Simulation summary

Y4Ir2Ga (space group R-3m) by DFT (r2SCAN) → permittivity at 633 nm (ε1) 0.33, permittivity at 633 nm (ε2) 11
LuSnSbO6 (space group P312) by DFT (r2SCAN) → r2SCAN gap without the coupling 3.60 eV
NaHgIF2 (space group P2_1/m) by r²SCAN+rVV10 shifted to the HSE06 gap → refractive index at 589 nm (along b) 1.87, refractive index at 589 nm (at 45° from c) 1.91, refractive index at 589 nm (at 33° from a) 2.23
TiFeAl5 (space group P4/mmm) by DFT (r2SCAN) → net magnetic moment 0.00 μB/atom
BaFeIrAs2 (space group I-4m2), 193Ir Mössbauer parameters by DFT (r2SCAN) → isomer shift against Ir metal (Ir) -0.55 mm/s
potassium copper phosphate (KCuPO4) (space group Cmce) by r²SCAN+U → quadrupole coupling size (Cu) 44.2 MHz, highest NQR line (Cu) 22.7 MHz, field gradient Vzz (P) -3.90 ×10²¹ V/m², field gradient's asymmetry (P) 0.64
TlBaClF4 (space group C2/m) by r²SCAN shifted to the HSE06 gap → onset of direct absorption at 1 per μm 4.62 eV, theoretical onset above band gap 0.12 eV, onset of direct absorption at 10 per μm 5.43 eV, direct absorption at 589 nm 0.00 per μm, efficiency of an ideal solar cell 0.5 μm thick by direct absorption 0.0 %
La3Pt4P4 (space group Immm) by DFT (r2SCAN) → reflectance (450 nm) 38 %, reflectance (550 nm) 42 %, reflectance (633 nm) 42 %, reflectance (650 nm) 43 %
Pd3Cu2Au2 (space group C2/m) by DFT (r2SCAN) → permittivity at 633 nm (ε1) -9.0, permittivity at 633 nm (ε2) 17
LaIrIn (space group Pnma) by DFT (r2SCAN) → theoretical band gap with spin-orbit coupling 0.00 eV
La3Ga4Cl (space group I4/mcm) by DFT (r2SCAN) → volume 24.0 Å³/atom; vs measured: volume = 23.85 Å³/atom (293 K, diffraction)
LaZn2Ga (space group P6_3/mmc) by DFT (r2SCAN) → quadrupole coupling size (Zn) 4.58 MHz, highest NQR line (Zn) 1.37 MHz, field gradient Vzz (Ga) -2.20 ×10²¹ V/m², field gradient's asymmetry (Ga) 0.00, quadrupole coupling size (Ga) 9.11 MHz, highest NQR line (Ga) 4.56 MHz
Ca2Ga2Al (space group C2/m) by DFT (r2SCAN) → interband ε2 (0.5 eV) 29, interband ε2 (0.75 eV) 22, interband ε2 (1 eV) 21, interband ε2 (1.25 eV) 26, interband ε2 (1.5 eV) 26, interband ε2 (2 eV) 20
AcMgTlH (space group P4/nmm) by DFT (r2SCAN) → electrons per atom (filled shells, Tl 6p) 2.8, band centre from the Fermi level (filled shells, Tl 6p) -1.48 eV, electrons per atom (filled shells, H 1s) 1.1, band centre from the Fermi level (filled shells, H 1s) -4.23 eV
Ba9Sb3N2 (space group P-3m1) by r²SCAN+rVV10 → states at Fermi level with spin-orbit coupling 0.49 per eV per atom
Rb2Hg3Sn2S8 (space group P2_1/c) by r²SCAN+rVV10 → formation energy -0.65 eV/atom